Q: What does LDA give for HfN (hafnium(III) nitride) in P6<sub>3</sub>/mmc (remark: doubtful)?
A: The mean Fermi velocity is 5.205 10⁵ m/s.

Q: What does r2SCAN+rVV10 give for ZrTiC2 in P4/mmm?
A: The volume is 12 Å³/atom.

Task: estimate the PBE+D3(BJ) result for Hg3Bi2S2Cl8 in C2/m (-2% biaxial strain in the (001) plane).
Answer: energy relative to the unstrained cell 3.450 meV/atom and mean in-plane stress, positive in tension -1.049 GPa

Task: estimate the AM05 result for Mg2CdZnO4 in Pm (+1.12% shear strain between [001] and [010]).
Answer: mean electron effective mass 0.22 m_e

Task: estimate the PET-OMat-S (machine-learned potential) result for Ti<sub>3</sub>Ge in Pm-3n (remark: without LO-TO splitting).
Answer: highest zone-center phonon frequency 313 cm-1

Q: What does optB88-vdW give for RbCdSb in P4/nmm?
A: The volume is 34 Å³/atom.

Q: What does PBE give for InGaSe3 in R32 (remark: doubtful: it includes the strain energy of another functional's geometry)?
A: The formation energy is -0.4 eV/atom.

Q: What does HSE06 give for Cs<sub>3</sub>CuO in P6<sub>3</sub>/mmc (+0.5% [1-100] uniaxial strain)?
A: The calculated band gap is 2.4 eV.

Q: What does PBEsol give for Pb<sub>2</sub>GeSe<sub>3</sub> in P-3m1 (ε<sub>biax</sub> = -0.5% in the (10-10) plane)?
A: The energy relative to the unstrained cell is 0.446 meV/atom and the mean in-plane stress, positive in tension is -0.497 GPa.

Q: What does r²SCAN give for NbWAl in P-6m2?
A: The lowest optical phonon at the zone centre (negative if imaginary) is -225.8 cm⁻¹.

Q: What does GW (G₀W₀@PBEsol) give for rutile TiO2 in P42/mnm (+0.5% biaxial strain in the (001) plane)?
A: The calculated band gap is 3.3 eV.
Measurements on unstrained TiO2 (rutile, P42/mnm) find a band gap of 3.0 eV (direct).

Task: estimate the PBEsol result for ordered InGa<sub>0.5</sub>Al<sub>0.5</sub>O<sub>3</sub> in Cm (-3% [010] uniaxial strain).
Answer: lattice constant a 12.29 Å, lattice constant b 3.033 Å, lattice constant c 6.417 Å, density 6.107 g/cm³, mean distance to the nearest neighbour 1.924 Å and shortest distance from In to its first shell of neighbours 1.992 Å

Task: estimate the PBEsol result for HfV<sub>4</sub>C<sub>3</sub> in P6<sub>3</sub>/mmc (-1% [0001] uniaxial strain).
Answer: calculated band gap 0.0 eV

Q: What does PBE0@PBE give for ordered Ba<sub>0.5</sub>Sr<sub>0.5</sub>ZrO<sub>3</sub> in Amm2 (+1.5% [010] uniaxial strain)?
A: The calculated band gap is 5.8 eV.

Task: estimate the PBE result for HAlO<sub>2</sub> in Pa-3.
Answer: calculated smallest direct gap 5.516 eV

Q: What does LDA give for MnNiP in Pnma?
A: The lattice constant a is 5.567 Å, the lattice constant b is 3.430 Å, the lattice constant c is 6.599 Å, the density is 7.623 g/cm³ and the mean distance to the nearest neighbour is 2.185 Å.

Q: What does WC give for calcite CaCO3 in R-3c?
A: The calculated band gap is 5.1 eV.

Q: What does MACE-MPA-0 (machine-learned potential) give for GeZrO<sub>4</sub> in Pmmn (remark: doubtful: it relaxed to a cell whose proportions differ from the given one's by over 8%)?
A: The formation energy is -2.4 eV/atom.

Task: estimate the PBE result for Sn2CGe in R3m.
Answer: density of states within about 0.2 eV of the Fermi level 0.161 states/eV per atom

Q: What does GFN1-xTB (tight binding) give for BAs (boron monoarsenide) in P6<sub>3</sub>/mmc (ε<sub>biax</sub> = -1.5% in the (0001) plane)?
A: The energy relative to the unstrained cell is 14.28 meV/atom and the mean in-plane stress, positive in tension is -9.355 GPa.

Task: estimate the PET-OMat-S (machine-learned potential) result for CrN in I4/mmm (+2.4% shear strain between [100] and [001]).
Answer: energy relative to the unstrained cell 1.620 meV/atom and shear stress 2.471 GPa

Task: estimate the PBEsol result for BiTe (bismuth monotelluride) in R-3m (ε<sub>biax</sub> = +1.5% in the (0001) plane) (remark: doubtful).
Answer: energy relative to the unstrained cell 2.580 meV/atom

Task: estimate the PBEsol result for CsCl-type RuSi in Pm-3m.
Answer: density 8.712 g/cm³, mean distance to the nearest neighbour 2.519 Å, lattice constant a 2.909 Å and mean distance from the Ru site to its 8 nearest neighbours 2.519 Å
Measurements on RuSi (Pm-3m) find a density of 8.5 g/cm³ (β, B2) and a = 2.913 Å (powder).

Task: estimate the MACE-MPA-0 (machine-learned potential) result for ScY<sub>2</sub>InO<sub>6</sub> in R3.
Answer: volume 14 Å³/atom